Simulation summary

CoMo$_{2}$NiP$_{2}$ (P$\bar{6}$2m, #189), -0.5% biaxial strain in the (0001) plane / DFT-PBE / average volume per atom 12.2 A^3/atom
ordered CdSe$_{0.25}$Te$_{0.75}$ (R3m, #160) / TPSS / hole effective mass (harmonic mean over directions) 0.181 m_0
O$_{2}$Si (P6$_{2}$22, #180), -1.5% biaxial strain in the (10-10) plane / revPBE / calculated minimum direct band gap 6.164 eV; vs experiment: unstrained O2Si (P42/mnm): optical gap = 8.75 eV (single crystal, 290 K, optical absorption threshold)
BN, free-standing 2D crystal, +1.5% biaxial strain in its plane / HSEsol / ionization potential (IP) 6.75 eV
FHfN (F$\bar{4}$3m, #216), -3.6% uniaxial strain along [111], other dimensions held / GW (G0W0 from LDA) (remark: doubtful: the step to a band edge, which was taken from another method's bands, may not hold here) / calculated minimum direct band gap 5.742 eV
N$_{2}$SrZr (R$\bar{3}$m, #166), -1.6% biaxial strain in the (0001) plane / DFT-PBE / strain energy per atom 8.799 meV per atom / direction-averaged in-plane stress σ$_{ip}$ (positive for tension) -6.036 GPa
O$_{3}$SrZr (Cmcm, #63), -0.75% biaxial strain in the (001) plane / DFT-PBEsol / largest Sr–ligand distance in the first coordination shell 3.076 Å / out-of-plane strain normal to (001) 0.616 %
BiLi$_{3}$Te$_{4}$ (I$\bar{4}$2m, #121) / HSE06@PBE (remark: doubtful: the step to a band edge, which was taken from another method's bands, may not hold here) / calculated minimum direct band gap 0.843 eV
Al$_{2}$CoRh (P4/mmm, #123) / PET-OMat-S (machine-learned potential) / formation enthalpy -0.81 eV per atom
cubic perovskite AlO$_{3}$Y / DFT-r2SCAN / hole effective mass (harmonic mean over directions) 0.752 m_0
ordered In$_{0.5}$Ga$_{0.25}$Al$_{0.25}$As (Pmm2, #25) / MACE-MPA-0 (machine-learned potential) (remark: without LO-TO splitting) / ω$_{max}$(Γ) 318 cm⁻¹
ordered In$_{0.25}$Al$_{0.75}$P$_{0.5}$As$_{0.5}$ (R3m, #160), -1.5% biaxial strain in the (0001) plane / revTPSS / calculated energy gap 1.20 eV
NbS (P$\bar{6}$m2, #187) / DFT (LDA) / formation enthalpy -1.22 eV per atom
Cu$_{7}$InO$_{4}$ (C2/m, #12), +1.5% biaxial strain in the (001) plane / MACE-MPA-0 (machine-learned potential) / strain energy per atom 0.896 meV per atom / direction-averaged in-plane stress σ$_{ip}$ (positive for tension) 0.656 GPa
A15 Mo$_{3}$Si (Pm$\bar{3}$n, #223) / DFT-r2SCAN / DOS near E$_{F}$ (about ±0.2 eV) 0.402 states/eV per atom
As$_{2}$BGa (R3m, #160) / DFT-PBEsol / average volume per atom 18.4 A^3/atom
Cd2MnO4 (Fmmm), at 2.5 GPa / DFT-PBEsol / average volume per atom 11.1 A^3/atom
Fe$_{2}$O$_{3}$ (R$\bar{3}$c, #167) / DFT-PBEsol / DOS near E$_{F}$ (about ±0.2 eV) 0.793 states/eV per atom / spin polarization near the Fermi level -98.24 % / largest atomic spin magnetic moment 0.864 μ_B; vs experiment: Fe2O3 (α, R-3c): ordered moment = 4.9 μB (for Fe, 4.2 K)
GeHgNd$_{2}$O$_{6}$ (P4/mmm, #123), on the lattice of Nd2HgSiO6 / DFT-PBEsol / average nearest-neighbor distance 2.069 Å / average distance from the Ge site to its 2 nearest neighbors 1.753 Å
CuILi$_{2}$S$_{3}$Te (Cm, #8), -1% biaxial strain in the (010) plane / DFT-PBE (remark: doubtful) / unit cell dimension c 5.743 Å / out-of-plane strain normal to (010) 0.503 %
AuCo$_{3}$In$_{4}$ (P3m1, #156) / MACE-MPA-0 (machine-learned potential) / formation enthalpy 0.26 eV per atom
beta-Lu$_{2}$O$_{7}$Si$_{2}$, +2% biaxial strain in the (010) plane / MACE-MPA-0 (machine-learned potential) / average volume per atom 13.0 A^3/atom; vs experiment: unstrained Lu2O7Si2 (C2/m): volume = 12.51 Å³/atom (293 K, diffraction)
MoO$_{8}$ReW$_{2}$, free-standing 2D crystal / DFT (LDA) / DOS near E$_{F}$ (about ±0.2 eV) 0.345 states/eV per atom
MoTe$_{2}$, free-standing 2D crystal, +2% uniaxial strain in its plane, at right angles to a shortest lattice vector, other dimensions held / DFT (LDA) / WF 4.86 eV
Al$_{4}$Ni$_{3}$Pt (Cmmm, #65) / rev-vdW-DF2 / calculated energy gap 0.00 eV
3R-CaSi2 (R-3m), -1.2% biaxial strain in the (0001) plane / PET-OMat-S (machine-learned potential) (remark: without LO-TO splitting) / ω$_{max}$(Γ) 427 cm⁻¹; vs experiment: unstrained CaSi2 (layered Zintl phase, R-3m): highest zone-centre phonon = 415 cm⁻¹ (powder, Raman spectroscopy)
ordered Ge$_{0.5}$Si$_{0.5}$O$_{2}$ (Cmmm, #65), +2% uniaxial strain along [100] / HSE06@PBE / calculated minimum direct band gap 4.531 eV
Zn2HfSiO6 (R3) / DFT-PBE / mass per unit volume 6.807 g cm⁻³ / average nearest-neighbor distance 1.891 Å / lattice parameter a 5.148 Å / unit cell dimension c 13.82 Å / average distance from the Hf site to its 6 nearest neighbors 2.094 Å
ordered W$_{0.5}$Mo$_{0.5}$N (P$\bar{3}$m1, #164), +0.8% biaxial strain in the (10-10) plane / MACE-MPA-0 (machine-learned potential) / strain energy per atom 3.271 meV per atom / direction-averaged in-plane stress σ$_{ip}$ (positive for tension) 6.517 GPa
Co$_{3}$Ge$_{2}$Hf$_{3}$Si (P$\bar{6}$, #174) / RPBE / DOS near E$_{F}$ (about ±0.2 eV) 0.615 states/eV per atom / spin polarization near the Fermi level 5.23 % / largest atomic spin magnetic moment 0.232 μ_B
GaS, free-standing 2D crystal / r2SCAN+SOC / average in-plane Young's modulus of the sheet 89.32 N/m
Al$_{2}$Be$_{2}$NiZn (Pm, #6) / DFT-PBE / lattice parameter a 5.601 Å / b 4.865 Å / unit cell dimension c 6.415 Å / mass per unit volume 4.084 g cm⁻³ / average nearest-neighbor distance 2.281 Å / interaxial angle β in the conventional cell 114.2 °